Computed values

When AgCuGa2Se4 [I-4] (at 3 GPa) is calculated with PET-OMAD-S (machine-learned potential), the volume is 22 Å³/atom.
When Th2N2Se [I4/mmm] (on the lattice of Th2N2Te) is calculated with mBJ, the calculated energy band gap is 2.7 eV.
We ran HSE03 on a 2D slab of MnPbCl2I2 (+1.2% biaxial strain in its plane) and found that its calculated energy band gap is 3.5 eV.
When Ba2ZnBi2 [Ibam] (-3% biaxial strain in the (010) plane) is calculated with PW91 (remark: doubtful: the gap is so narrow that the bands may be crossed or inverted), the calculated direct gap Eg,dir is 0.243 eV.
As measured, MgO (rock-salt, Fm-3m) has a band gap of 7.8 eV (approximate). When wurtzite MgO [P63mc] is calculated with GGA-PBE, the calculated energy band gap is 3.0 eV.
When K5RbCl6 [C2/m] is calculated with DFT-LDA, the effective mass of electrons is 0.42 m_e.
We ran DFT-LDA on InH2F [P4/mmm] (-0.75% uniaxial strain along [001]) and found that its volume is 15 Å³/atom.
As measured, unstrained Pd3Fe (Cu3Au type, Pm-3m) has a saturation moment per atom of 1.1 μB (polycrystal, atomically ordered, extrapolated to 0 K, magnetisation). We ran r2SCAN meta-GGA on L12 Pd3Fe [Pm-3m] (+2.4% biaxial strain in the (001) plane) and found that its net magnetization is 1.1 μB/atom.
When Si2GeO6 [C2] (+1.6% biaxial strain in the (010) plane, other dimensions held) is calculated with rigid-ion Morse (force field), the strain-induced change in total energy is 1.889 meV per atom and the avg. in-plane stress (+ = tension) is 1.348 GPa.
We ran PBE+D3(BJ) on ordered GaTe0.5Se0.5 [R3m] and found that its wavenumber of the lowest-lying optical phonon at the Brillouin zone centre (negative if imaginary) is 49.34 cm^-1.
When ordered Sn0.2Si0.8 [R3m] is calculated with r2SCAN meta-GGA, the volume is 23 Å³/atom.
When NiAuO2 [P63/mmc] is calculated with DFT-LDA, the net magnetization is 0.1 μB/atom.
We ran r2SCAN meta-GGA on BiCuSCl2 [Cmcm] and found that its effective mass of electrons is 0.46 m_e.
Experimentally, unstrained Fe0.5Ni0.5 (alloy, Fm-3m) has an ordered moment of 2.54 μB (single crystal, for Fe, 300 K, disordered, neutron scattering). We ran DFT-LDA on NiFe [Pmmn] (+1% biaxial strain in the (001) plane) and found that its DOS near EF (about ±0.2 eV) is 0.940 states/eV per atom, its ⟨vF⟩ is 2.719 10⁵ m/s, its spin polarization around the Fermi energy is -50.23 % and its maximum site-projected spin moment is 2.507 μB.
In the lab, unstrained Sb2Se3 (Pnma) shows a volume of 26.92 Å³/atom (diffraction). When orthorhombic Sb2Se3 [Pnma] (+3% biaxial strain in the (100) plane) is calculated with MACE-MPA-0+D3(BJ) (machine-learned potential), the volume is 28 Å³/atom.
We ran DFT-LDA on WMoCo6 [P-6m2] (-1% biaxial strain in the (0001) plane) and found that its DOS near EF (about ±0.2 eV) is 0.997 states/eV per atom, its spin polarization around the Fermi energy is 0.70 % and its maximum site-projected spin moment is 0.156 μB.
When ordered Ba0.5Ca0.5ZrO3 [Cmmm] is calculated with SevenNet-0 (machine-learned potential), the ΔEf is -3.2 eV/atom.
We ran GGA-PBEsol on CdHgSSe [R3m] (-1.5% biaxial strain in the (0001) plane) and found that its strain-induced change in total energy is 3.691 meV per atom and its avg. in-plane stress (+ = tension) is -1.395 GPa.
When KGaF4 [I-4m2] is calculated with DFT-LDA (remark: doubtful; without LO-TO splitting), the top zone-centre optical mode is 627 cm^-1.
In the lab, GaP0.25As0.75 (alloy, F-43m) shows a band gap of 1.72 eV (film, photoluminescence). We ran r2SCAN meta-GGA on ordered GaP0.25As0.75 [R3m] and found that its calculated energy band gap is 1.2 eV.
We ran GGA-PBE on TiZrHfN3 [P3m1] and found that its volume is 11 Å³/atom.
We ran PW91 on Mo3Ta [Pm-3n] and found that its calculated energy band gap is 0.0 eV.
We ran PET-OMat-S+D3(BJ) (machine-learned potential) on marcasite-type ruthenium diantimonide (+2% biaxial strain in the (001) plane, other dimensions held) and found that its wavenumber of the lowest-lying optical phonon at the Brillouin zone centre (negative if imaginary) is 88.05 cm^-1.
Measurements on LaNbO4 (C2/c) find a volume of 13.95 Å³/atom (diffraction). We ran revPBE on LaNbO4 (lanthanum niobate) [P-4m2] and found that its volume is 13 Å³/atom.
We ran GGA-PBE on ordered YGa0.5Al0.5As2 [Cm] (remark: doubtful: it includes the strain energy of another functional's geometry) and found that its ΔEf is -0.6 eV/atom.
We ran GW (G0W0 from PBE) on GaAlN2 [P3m1] and found that its calculated energy band gap is 4.0 eV.
We ran GGA-PBE on Mn6La6Si17 [I-43m] and found that its calculated gap between occupied and unoccupied bands at the sampled k-points (may overestimate the band gap, reported as 0 below 0.1 eV) is 0.00 eV.
When Sn3Cu5Pd4 [P3m1] is calculated with GGA-PBEsol, the ρ_calc is 10.29 g/cm3, the average nearest-neighbor distance is 2.652 Å, the length of lattice vector a is 4.375 Å, the unit cell dimension c is 10.70 Å and the average distance from the Pd site to its first coordination shell is 2.745 Å.
We ran PET-MAD-S 1.6 (machine-learned potential) on NiCoB2 [Amm2] (+1.5% biaxial strain in the (001) plane) and found that its strain-induced change in total energy is 4.555 meV per atom and its avg. in-plane stress (+ = tension) is 6.104 GPa.
We ran GGA-PBEsol on NiPdBaAs2 [I-4m2] (+0.5% biaxial strain in the (110) plane) and found that its DOS near EF (about ±0.2 eV) is 0.706 states/eV per atom, its strain-induced change in total energy is 0.200 meV per atom and its avg. in-plane stress (+ = tension) is 0.299 GPa.
As measured, Na2S (Fm-3m) has a formation enthalpy of -364.8 kJ/mol (298 K). When antifluorite sodium sulfide [Fm-3m] is calculated with MACE-MPA-0+D3(BJ) (machine-learned potential), the ΔEf is -1.2 eV/atom.
We ran PET-OMat-S (machine-learned potential) on PbGeSi14 [P-4m2] and found that its polycrystalline shear modulus in the Voigt-Reuss-Hill approximation is 51.65 GPa, its VRH Young's modulus is 126.9 GPa, its elastic tensor component C11 is 153.9 GPa, its elastic tensor component C12 is 27.09 GPa, its elastic tensor component C13 is 52.21 GPa and its elastic tensor component C33 is 129.1 GPa.